Calculated properties

According to DFT (r2SCAN), the Sc-Ni-Ga compound ScNi3Ga2 (space group P63/mmc, #194) has a volumetric mass density of 7.45 g/cm^3, an E_compound − E_competing phases of -16 meV per atom, a crystal binding energy relative to isolated atoms of 4.50 eV per atom and a total density of states (TDOS) at EF of 0.45 per eV per atom.

According to r²SCAN, at 300 K with vibrations, the Ca-Au-Bi compound CaAuBi (space group F-43m, #216) has a r2SCAN volume at 300 K including vibrational effects of 27.89 Å³/atom. In experiments on it, the volume is 26.80 Å³/atom (diffraction).

At the DFT (r2SCAN) level, a (211) slab of Cu-Ag compound Cu8Ag (space group I4/mmm, #139) shows a surface energy of 1.6 J m-2.

At the DFT (r2SCAN) level, a (010) slab of hafnium tin oxide HfSnO4 (space group Cmmm, #65) shows a surface energy of 1.4 J m-2.

At the r²SCAN, harmonic level, TiMoB (space group Cmcm) shows a softest optical mode frequency at the Γ point (r2SCAN, negative for an unstable mode) of 174 cm^-1, a r2SCAN wavenumber of the highest optical mode at Γ excluding the non-analytical term of 753 cm^-1, a lowest r2SCAN phonon frequency at zone-boundary points q = G/2 (negative if imaginary) of 79 cm^-1, a r2SCAN most negative phonon frequency (0 if no imaginary modes) of 0 cm^-1, a maximum phonon energy ħω_max (r²SCAN) of 759 cm^-1 and a ⟨ωph⟩ (r2SCAN) of 356 cm^-1.

According to DFT (r2SCAN), the niobium chromium silicide NbCrSi (space group P-62m, #189) has a rigidity modulus of 113 GPa and a tensile modulus of 279 GPa.

According to diffusion Monte Carlo on cohesion (with LDA's fixed nodes), the magnesium zirconium oxide MgZr2O5 (space group Cmcm, #63) has a DMC cohesive energy of 6.94 eV per atom.

According to DFT (r2SCAN), the (103) surface of Mg2RuO4 (space group P4122) (remark: may be polar) has a surface energy of 1.6 J m-2.

At the DFT (r2SCAN) level, the tantalum cobalt aluminum carbide Ta3CoAl2C (space group Fd-3m, #227) shows a bulk modulus B0 of 229 GPa.

According to r²SCAN+rVV10, 3R-copper indium oxide has a bulk modulus B0 of 144 GPa.

According to hybrid DFT (HSE06), the cesium dysprosium oxide CsDyO2 (space group P63/mmc, #194) (remark: 4f levels left out) has a theoretical band-gap energy of 4.2 eV.

According to r²SCAN+U, the calcium iron titanium oxide CaFe3Ti4O12 (space group Im-3, #204) (remark: the magnetic order is undecided) has a maximum local magnetic moment of 3.42 Bohr magnetons, a spontaneous magnetization of 0.67 T and an energy gain of the FM state over the most stable alternative spin configuration of 0.0 meV per magnetic atom. In experiments on CaFe3Ti4O12 (Im-3), the ordered moment is 3.78 μB (for Fe, 1.5 K, neutron powder diffraction).

According to DFT (r2SCAN), Al2CS (space group I-42d) has a volumetric mass density of 2.67 g/cm^3, an E_compound − E_competing phases of -23 meV per atom and a crystal binding energy relative to isolated atoms of 5.16 eV per atom.

According to G0W0 from r²SCAN (with r²SCAN's spin-orbit coupling added), Zn3Te2S (space group Cc, #9) has a minimum vertical band gap from one-shot GW with spin-orbit coupling of 2.43 eV and a theoretical difference between the direct and fundamental band gaps (G0W0+SOC) of 0.00 eV.

At the diffusion Monte Carlo on cohesion (with LDA's fixed nodes) level, cubic BaSnO3 (space group Pm-3m) shows a DMC cohesive energy of 5.24 eV per atom.

At the r²SCAN+rVV10 level, a (100) slab of lithium bismuth chloride LiBi2Cl7 (space group P-1, #2) shows an ionisation energy of 8.0 eV.